DFT results

At the PET-OMat-S (machine-learned potential) level, rhombohedral Ru (R$\bar{3}$m) (remark: without LO-TO splitting) shows a highest-frequency Γ mode without LO–TO splitting of 247 cm^-1. According to vdW-DF2, tetragonal ordered Mg$_{0.5}$Zn$_{0.5}$Hf$_{0.25}$Zr$_{1.75}$ (I4mm) has a cell volume per atom of 22.8 Å³ per atom. At the HSE06 level, tetragonal AuPd$_3$ (I4/mmm) (P = 4 GPa) shows a lowest ω$_{opt}$(Γ) (< 0 if imaginary) of 123.8 cm^-1. According to PBEsol, cubic Ru$_3$FeSi$_4$ (Im$\bar{3}$m) has a formation enthalpy of -0.65 eV atom⁻¹. At the PBEsol level, orthorhombic Mn$_2$LaGe$_2$N (Cmmm) (biaxially strained by +1% in the (001) plane) shows an electronic DOS in a window of about ±0.4 eV centered on the Fermi energy of 0.668 states/eV per atom, a frequency of the highest optical mode at Γ in the computed cell of 515.4 cm^-1, a maximum site-projected spin moment of 2.143 μB, a strain energy E$_s$ of 2.451 meV per atom and an avg. in-plane stress (+ = tension) of 2.640 GPa. According to HSE06, hexagonal SnCoZn$_2$ (P6$_3$/mmc) has a calculated band gap of 0.00 eV. At the PBEsol level, rhombohedral SnMgPb$_3$S$_5$ (R3m) shows a G$_{Hill}$ of 31.73 GPa, a Young's modulus (Voigt–Reuss–Hill average) of 81.45 GPa, an elastic stiffness constant C$_{11}$ of 97.34 GPa, an elastic stiffness constant C$_{12}$ of 39.02 GPa, an elastic stiffness constant C$_{13}$ of 49.03 GPa and an elastic stiffness constant C$_{33}$ of 96.69 GPa. At the PBEsol level, rhombohedral Ga$_5$In$_2$P$_7$ (R3m) shows an electron effective mass m* of 0.16 m_e. At the B3LYP level, orthorhombic Cu$_2$ZnSiS$_4$ shows a calculated band gap of 3.02 eV. In the lab, Cu2ZnSiS4 (Pmn21) shows a band gap of 3.04 eV (orthorhombic, wurtzite-derived). At the PBEsol on HSE06 bands with spin–orbit coupling level, rhombohedral ordered Ga$_{0.5}$Al$_{0.5}$N (R3m) (-0.5% [11$\bar{2}$0] uniaxial strain) (remark: doubtful: the differences between the cells may be largely numerical noise or rounding) shows a one-third of the trace of the electron mobility tensor at 300 K of 1427 cm² V⁻¹ s⁻¹ and an electron mobility parallel to the applied stress at 300 K of 1460 cm² V⁻¹ s⁻¹. Experiment gives Ga0.5Al0.5N (alloy, P63mc) an electron mobility of 74 cm²/(V s) (film, 4.4e+18 carriers per cm³, n-type, Si-In co-doped). At the PBEsol level, monoclinic Ca$_4$PBr$_5$ (C2/m) (remark: without LO-TO splitting) shows a highest-frequency Γ mode without LO–TO splitting of 280 cm^-1. According to PBEsol, orthorhombic AlGa$_3$NAs$_3$ (Pmm2) has a formation enthalpy of -0.29 eV atom⁻¹. At the LDA (VWN) level, tetragonal IrCeSi$_3$ (I4mm) (using the LuIrSi$_3$ cell parameters) shows an electronic DOS in a window of about ±0.2 eV centered on the Fermi energy of 1.063 states/eV per atom. At the HISS+SOC level, monoclinic PbCdK$_2$O$_4$ (P2/m) shows an electron effective mass m* of 0.38 m_e. At the WC level, alpha-GeTe (R3m) (+3% uniaxial strain along [11-20]) shows a cell volume per atom of 26.5 Å³ per atom. Experimentally, unstrained GeTe (Fm-3m) has a volume of 27.16 Å³/atom (diffraction). According to MVS, triclinic Bi$_2$ScSbS$_6$ (P1) has a calculated band gap of 2.24 eV. At the r2SCAN0+SOC level, rhombohedral ordered In$_{0.6}$Al$_{0.4}$Sb$_{0.4}$As$_{0.6}$ (R3m) (+1% [1$\bar{1}$00] uniaxial strain) shows a cell volume per atom of 28.3 Å³ per atom. At the r²SCAN level, Hg3SSe2 (Cmc21) shows a cell volume per atom of 28.4 Å³ per atom. At the vdW-DF2 level, Ta3C2Si (P63/mmc) shows an electronic DOS in a window of about ±0.4 eV centered on the Fermi energy of 0.484 states/eV per atom. At the HSE06 level, WReSSe3 (Pmn21) (remark: doubtful: it includes the strain energy of another functional's geometry) shows a formation enthalpy of -0.45 eV atom⁻¹. According to PBEsol, Ba4Mg3ZnAl2 (Cm) has a formation enthalpy of -0.10 eV atom⁻¹. According to MGGAC, hexagonal SrTe (P6$_3$/mmc) (P = 1.5 GPa) has a calculated direct gap E$_g$,dir of 2.877 eV. In the lab, SrTe (Fm-3m) at ambient pressure shows a smallest direct gap of 3.6 eV (optical spectroscopy). According to r²SCAN, ScBiO4 (P2/c) has an electron effective mass m* of 0.40 m_e. According to r²SCAN, trigonal Ga$_3$P$_2$As (P3m1) (biaxially strained by -1.5% in the (0001) plane) has a strain energy E$_s$ of 6.157 meV per atom and an avg. in-plane stress (+ = tension) of -3.084 GPa.